| Compound | Space group | Case | Method | Remark | Result | expt. |
|---|---|---|---|---|---|---|
| CaAl2O4 | P2_1/m | zirconium at the aluminum position (ZrAl) (site 2 of 2), 1 out of 8 | vdW-DF2 | - | total magnetization of the cell 1.001 μB | - |
| SrRu2O6 | P-31m | - | PBEsol+DMFT | - | largest paramagnetic-state d-shell local moment at long times 0.802 μB; maximum instantaneous local moment of a d shell 1.860 μB | - |
| Y4CNO2 | I4/mmm | neutral native nitrogen interstitial (N_i), 32-atom cell, μi = μi(pure element) | PET-MAD-S 1.6 (machine-learned potential) | - | ΔEf -0.51 eV | - |
| SrNiCuSi | P-6m2 | neutral oxygen interstitial defect (O_i), 32-atom cell, μi = μi(pure element) | MS-PBEl | doubtful: it includes the strain energy of another functional's geometry | ΔEf -3.56 eV | - |
| Ag2GeS3 | Cmc21 | Sn substituting for Ge, 1 in 6 | PBEsol | - | computed maximum gap around the Fermi energy 0.315 eV; computed energy of the lowest unoccupied state relative to the highest occupied state 0.315 eV | undoped Ag2GeS3 (Cmc21): band gap 1.98 eV (optical absorption edge) |
| NbV6Mo2 | - | (001) film, thickness ≈ 9 Å, indices referred to the ordered cell, Cr substituted for the outermost V | r²SCAN | - | E_vac − EF 3.96 eV | - |
| ScRuGa | P-62m | neutral missing gallium atom (VGa) (next to 3 Ru and 6 Sc), 27-atom cell, μi = μi(pure element) | rMS-RPBEl | doubtful: it includes the strain energy of another functional's geometry | ΔEf 2.07 eV | - |
| Ga7PAs5Sb | Cm | neutral As vacancy (site 2 of 5), 42-atom cell | HSE06 | - | computed maximum gap around the Fermi energy 0.477 eV; computed energy of the lowest unoccupied state relative to the highest occupied state 0.000 eV | - |
| LaNiBi(110) slab | F-43m | 9.4 Å slab | PBEsol | - | surface energy σ 1.02 J m-2 | - |
| VRh | P4/mmm | - | MS-B86bl | - | ΔEf -0.43 eV atom⁻¹ | - |
| MoSTe | P3m1 | - | HSE06 | - | computed energy of the lowest unoccupied state relative to the highest occupied state 0.111 eV | - |
| Cs2LiAgBr4 | P4mm | - | M11 | - | computed Eg 8.14 eV | - |